Simulation summary

With WC, we obtain for LiNSSr₂ (P4/mmm) an average volume per atom of 20 Å³ per atom.
Calculations on S₂Sr (Immm) with HSE06 yield an average volume per atom of 27 Å³ per atom.
Calculations on AuMoRu (I4mm) with r2SCAN yield an average volume per atom of 16 Å³ per atom.
Calculations on B2 CoFe (Pm3̄m) (biaxial ε∥ = -1.2%, (110) plane) with HSE06 yield an average volume per atom of 12 Å³ per atom. Experiment gives unstrained CoFe (Pm-3m) a volume of 11.66 Å³/atom (diffraction).
Calculations on FrRbSe2S2 (C2/m) with r2SCAN (remark: doubtful: it relaxed to a cell whose proportions differ from the given one's by over 8%) yield an average volume per atom of 34 Å³ per atom.
Calculations on ordered Sn₀.₅Ge₀.₅S₂ (I4̄) with LDA (remark: doubtful: it relaxed to a cell whose proportions differ from the given one's by over 8%) yield an average volume per atom of 23 Å³ per atom.
Calculations on BaSrPd2Si2Ge4 (Amm2) with vdW-DF3-opt1 yield an average volume per atom of 20 Å³ per atom.
With r2SCAN, we obtain for V₂W₃Zr₂ (R3̄m) an average volume per atom of 17 Å³ per atom.
Calculations on TaNO (C2/m) with r2SCAN+SOC yield an average volume per atom of 13 Å³ per atom. In experiments on TaNO (C2/m), the volume is 13.51 Å³/atom (diffraction).
With HSE06, we obtain for Y2ScZn3 (P4/mmm) an average volume per atom of 22 Å³ per atom.
Calculations on Cd₄MgSe₅TeZn (Cm) (biaxial ε∥ = -1%, (001) plane) with HSE06 yield an average volume per atom of 28 Å³ per atom.
With HSE06, we obtain for MoW2AlN4 (P3m1) an average volume per atom of 11 Å³ per atom.
With PBEsol, we obtain for CdS₄Se₂Zn₅ (P3m1) (external pressure of 2 GPa) an average volume per atom of 21 Å³ per atom.
Calculations on CdGeP₂ chalcopyrite with r2SCAN yield an average volume per atom of 22 Å³ per atom. When it is measured, the volume is 22.15 Å³/atom (diffraction).
Calculations on CHgN₂ (R3̄m) with HSE06 yield an average volume per atom of 14 Å³ per atom. When CHgN2 (P21/c) is measured, the volume is 15.25 Å³/atom (diffraction).
With HISS, we obtain for O₉Si₄Sn (C2) an average volume per atom of 11 Å³ per atom.
Calculations on BiCrO₃ (R3c) with MACE-MPA-0 (machine-learned potential) yield an average volume per atom of 13 Å³ per atom. Experiment gives BiCrO3 (C2/c) a volume of 11.77 Å³/atom (80 K, diffraction).
Calculations on ZrPtAg (I4mm) with r2SCAN yield an average volume per atom of 18 Å³ per atom.
Calculations on Al₄BaZn₃ (P4/mmm) with HSE06 yield an average volume per atom of 21 Å³ per atom.
With PBEsol, we obtain for Cd₂Hg₄OSTe₄ (C2) an average volume per atom of 29 Å³ per atom.
With PBEsol, we obtain for PbO2 (C2/m) (+3% uniaxial strain along [010]) an average volume per atom of 15 Å³ per atom. Experimentally, unstrained PbO2 (P42/mnm) has a volume of 13.88 Å³/atom (diffraction).
With PBEsol, we obtain for AlInN₃Sc (P3m1) (-1.5% strain applied along the [11̄00] axis) an average volume per atom of 11 Å³ per atom.
With HSE12s, we obtain for GaNaO₈Se₂ (C2/m) an average volume per atom of 13 Å³ per atom.
With PET-OMAD-S (machine-learned potential), we obtain for Al₂In₂NSb₃ (P3m1) an average volume per atom of 27 Å³ per atom.